When L10 FeNi (P4/mmm) (-2.4% uniaxial strain along [001]) is calculated with r2SCAN-L, the electronic density of states near the Fermi level (within about 0.2 eV) is 0.613 states/eV per atom, the ⟨vF⟩ is 4.696 10⁵ m/s, the degree of spin polarisation around EF is -51.63 %, the largest local spin magnetic moment μ_spin is 2.698 μB, the ΔE vs. the undeformed cell is 3.761 meV atom⁻¹ and the uniaxial stress σ (positive in tension) is -4.752 GPa. In the lab, unstrained FeNi (alloy, Fm-3m) shows an ordered moment of 2.6 μB (for Fe, neutron diffuse scattering). When HfSiGe2 (Amm2) is calculated with WC, the electronic density of states near the Fermi level (within about 0.2 eV) is 0.468 states/eV per atom. We ran WC on Lu2 Si2 Zn1 (#71) and found that its electronic density of states near the Fermi level (within about 0.2 eV) is 0.593 states/eV per atom. When C1 N1 S2 Y4 (#10) (biaxial ε∥ = +0.8%, (001) plane) is calculated with r2SCAN meta-GGA, the electronic density of states near the Fermi level (within about 0.2 eV) is 0.212 states/eV per atom, the ΔE vs. the undeformed cell is 1.814 meV atom⁻¹ and the average in-plane stress (tensile positive) is 1.958 GPa. We ran OFR2 on Ba2 Cu1 O6 Os1 (#87) (biaxial ε∥ = -4.5%, (001) plane) and found that its electronic density of states near the Fermi level (within about 0.2 eV) is 0.537 states/eV per atom, its degree of spin polarisation around EF is 57.71 % and its largest local spin magnetic moment μ_spin is 0.837 μB. We ran HSE06 hybrid DFT on V5Se4 (I4/m) and found that its electronic density of states near the Fermi level (within about 0.2 eV) is 0.420 states/eV per atom. When Ir1 La3 Mg3 Pd2 (#189) is calculated with r2SCAN meta-GGA, the electronic density of states near the Fermi level (within about 0.2 eV) is 0.659 states/eV per atom. When N1 Ni8 (#225) (spin-polarized, FM) is calculated with TASK, the electronic density of states near the Fermi level (within about 0.2 eV) is 1.360 states/eV per atom, the degree of spin polarisation around EF is -63.38 % and the largest local spin magnetic moment μ_spin is 0.847 μB.